Calculated properties

## Tm2Au5 in C2/m
DFT-PBE results
remark: 4f moments left out
magnetic moment: 0.00 μB/atom

## CrNbVO6 in P42nm
r2SCAN+U results
largest atomic moment: 2.39 μB
magnetisation: 0.49 T
lead of parallel spins over the best other order: 13 meV per magnetic atom

## TmNi2In3 in Imm2
DFT-r2SCAN results
remark: 4f moments left out
magnetic moment: 0.00 μB/atom

## BeF2 in P41212
r2SCAN+rVV10 results
volume: 10.8 Å³/atom
experiment: BeF2 (P6222): volume = 12.43 Å³/atom (diffraction)

## LiCaC2N in Cm, no spin
DFT-r2SCAN results
volume: 12.5 Å³/atom

## CuSc3SiS7 in P63
an optimally tuned hybrid (PBE-based, with a spin-orbit correction) results
calculated excess of the least direct gap over the band gap, by the optimally tuned hybrid: 0.00 eV

## WNCl2 in Cmcm, ISPIN = 1
r2SCAN+U+rVV10 results
density: 4.68 g/cm³
states at Fermi level: 0.129 per eV per atom

## Ca2CuUO6 in P2/m
r2SCAN+U results
magnetic moment: 0.00 μB/atom

## Gd3C2F in P-3m1
DFT-r2SCAN results
remark: the magnetic order is undecided
magnetic moment: 3.50 μB/atom

## beta-Cr2N, ISPIN = 1
DFT-PBE results
shear modulus: 143 GPa
Young's modulus: 368 GPa
experiment: Cr2N (hexagonal, P-31m): Young's modulus = 313.8 GPa

## Hg2ZnTe2Cl2 in I212121
DFT-HSE06 results
calculated band gap: 2.40 eV

## tolbachite (CuCl2)
DFT-HSE06 results
calculated band gap: 2.88 eV